DFT results

With GGA-PBEsol, we obtain for Hg₃S₂Se (space group No. 157) a density of 7.732 g cm⁻³, an average nearest-neighbor distance ⟨d_NN⟩ of 2.566 Å, a cell length a of 7.315 Å, a unit-cell parameter c of 6.904 Å and an average Hg-site bond length (4 nearest neighbors) of 2.588 Å.
With GGA-PBE, we obtain for Sc₃V₃Bi₂ (space group No. 38) (P = 0.5 GPa) (remark: doubtful) a cell volume per atom of 19.9 Å3/atom.
Calculations on 4H-Si (space group P63/mmc) with GGA-PBE yield a cell volume per atom of 20.4 Å3/atom. Experiment gives Si (Fd-3m) a volume of 20.02 Å³/atom (298 K, diffraction).
With PET-MAD-S 1.6 (machine-learned potential), we obtain for cubic CoSe₂ (space group No. 205) (+1% axial strain in the [111] direction) an energy relative to the unstrained structure of 0.675 meV per atom and a uniaxial normal stress (compression negative) of 1.327 GPa.
Calculations on GeBiSbTe₄ (space group No. 119) with PW91 yield a softest optical mode frequency at q = 0 (negative if unstable) of -101.4 1/cm.
Calculations on Cu₃Co₃O₈ (space group No. 166) with GGA-PBEsol yield a cell volume per atom of 9.5 Å3/atom.
With rigid-ion Morse (force field), we obtain for Zr₃SiO₈ (space group No. 215) (+2.4% axial strain in the [110] direction) an energy relative to the unstrained structure of 2.416 meV per atom and a uniaxial normal stress (compression negative) of 3.093 GPa.
With RPBE, we obtain for SnBi (space group Cmce) (-2.25% uniaxial strain along [010], other dimensions held) an electronic density of states near the Fermi level (within about 0.2 eV) of 0.543 states/eV per atom.
Calculations on Zr₃VO₈ (space group No. 221) with GGA-PBEsol yield a magnetic moment of 0.08 μB per atom.
Calculations on ilmenite-type ZnSnO₃ ((0001) in-plane biaxial strain of +2%) with HSE06 yield a calculated smallest direct gap of 3.096 eV. As measured, unstrained ZnSnO3 (R-3) has a band gap of 3.7 eV (powder, optical absorption).
With GGA-PBEsol, we obtain for Na₂SrGeS₄ (space group No. 121) a formation energy of -1.17 eV atom⁻¹.
With PBE+D3(BJ), we obtain for ordered CuGa₀.₅Al₀.₅O₂ (space group No. 164) a m_e* of 0.53 m0.
Calculations on ordered Na₀.₅Li₀.₅BiO₃ (space group No. 146) with MACE-MPA-0 (machine-learned potential) yield a softest optical mode frequency at q = 0 (negative if unstable) of 87.38 1/cm.
Calculations on In₃GaAl₂P₆ (space group No. 156) with SCAN (remark: doubtful: it includes the strain energy of another functional's geometry) yield a formation energy of -0.46 eV atom⁻¹.
Calculations on ScYN2 (space group P4/mmm) (on the lattice of ScInN2) with SevenNet-l3i5 (machine-learned potential) yield a Voigt–Reuss–Hill shear modulus of 139.0 GPa, a Hill Young's modulus E_H of 350.7 GPa, a C11 of 432.1 GPa, a C12 of 196.3 GPa, a C13 of 120.8 GPa and a C33 of 464.1 GPa.
With SevenNet-l3i5 (machine-learned potential), we obtain for Pr₃CdC (space group No. 221) a cell volume per atom of 27.7 Å3/atom.